Computed values

PET-MAD-S 1.6 (machine-learned potential) run on GaAlSb2 (space group Cm), +1.6% biaxial strain in the (001) plane finished: V/N = 29.8 Å³ per atom
PBE run on K₄HgCS (space group R3m, #160) finished: V/N = 30.5 Å³ per atom
PET-OMat-S (machine-learned potential) run on ordered In₀.₄Ga₀.₄Al₀.₂P (space group Cm, #8), +1% isotropic strain within the (010) plane finished: V/N = 23.2 Å³ per atom
PET-OMat-S (machine-learned potential) run on Sr₂ZrSnO₆ (strontium zirconium tin oxide) (space group I4/m, #87) finished: V/N = 14.0 Å³ per atom
PET-OMAD-S (machine-learned potential) run on AgHg2GaS4 (space group Pmn21) finished: V/N = 23.1 Å³ per atom
PBE+D3(BJ) run on gray selenium (Se), uniaxial strain ∥ [0001]: +1% finished: V/N = 24.2 Å³ per atom [experiment: unstrained Se (P3121): volume = 27.26 Å³/atom (diffraction)]
MACE-MPA-0+D3(BJ) (machine-learned potential) run on ordered AlTe₀.₂₅Se₀.₂₅S₀.₅ (space group P3m1, #156) finished: V/N = 24.9 Å³ per atom
PBE+D3(BJ) run on LiGaO₂ (lithium gallate) (space group P6₃/mmc, #194) finished: V/N = 11.2 Å³ per atom [experiment: LiGaO2 (Pna21): volume = 10.75 Å³/atom (diffraction)]
GFN1-xTB (tight binding) run on Ga3AlAs4 (space group Pm) finished: V/N = 23.4 Å³ per atom
PBEsol run on V₆O₇F₅ (space group Amm2, #38), Amm2-type order, 60% pairs of dissimilar atoms finished: V/N = 10.5 Å³ per atom
MACE-MPA-0 (machine-learned potential) run on Fe₄Ta₂O₉ (iron tantalum oxide) (space group P-3c1, #165), -1.5% isotropic strain within the (0001) plane finished: V/N = 11.7 Å³ per atom
PW91 run on cubic palladium disulfide finished: V/N = 17.7 Å³ per atom [experiment: PdS2 (Pbca): volume = 18.99 Å³/atom (diffraction)]
rigid-ion Morse (force field) run on SiO₂ (silica) (space group P6₂22, #180), -2.4% isotropic strain within the (10-10) plane finished: V/N = 13.5 Å³ per atom [experiment: unstrained SiO2 (P6222): volume = 13.23 Å³/atom (diffraction)]
PBE+D3(BJ) run on AlB₃N₄ (space group Imm2, #44), pressurized to 0.5 GPa finished: V/N = 9.7 Å³ per atom
PBE run on ordered Al₀.₅Ga₀.₅P (space group P3m1, #156) finished: V/N = 20.9 Å³ per atom
PET-OMat-S (machine-learned potential) run on L10 NiCu (space group P4/mmm, #123) finished: V/N = 11.2 Å³ per atom
LDA run on hcp rhodium (space group P6₃/mmc, #194) finished: V/N = 13.3 Å³ per atom [experiment: Rh (Fm-3m): volume = 13.75 Å³/atom (diffraction)]
PBE run on Ti₂MoAlC₂ (titanium molybdenum aluminum carbide) (space group P6₃mc, #186), -3% isotropic strain within the (11-20) plane finished: V/N = 11.9 Å³ per atom
MACE-MPA-0 (machine-learned potential) run on BePr₃PSe₄ (space group P-43m, #215), pressurized to 2 GPa finished: V/N = 27.2 Å³ per atom
r2SCAN run on HgS (mercury sulfide) (space group P6₃mc, #186), initial symmetry P63mc, configuration 1 finished: V/N = 26.2 Å³ per atom [experiment: HgS (F-43m): volume = 25.05 Å³/atom (diffraction)]
SevenNet-l3i5 (machine-learned potential) run on PbTi2ZrO6 (space group R32) finished: V/N = 12.1 Å³ per atom
PET-OMat-S (machine-learned potential) run on intermetallic Ti₂Ru₃Al₃ (space group P-4m2, #115), +0.8% isotropic strain within the (100) plane finished: V/N = 14.7 Å³ per atom
PET-OMat-S (machine-learned potential) run on H₄MgO₂Cl₂ (space group C2/m, #12) (remark: doubtful: it relaxed to a cell whose proportions differ from the given one's by over 8%) finished: V/N = 14.0 Å³ per atom [experiment: volume = 12.65 Å³/atom (298 K, diffraction)]
MACE-MPA-0+D3(BJ) (machine-learned potential) run on Ge2SiN4 (space group I-42d) finished: V/N = 10.9 Å³ per atom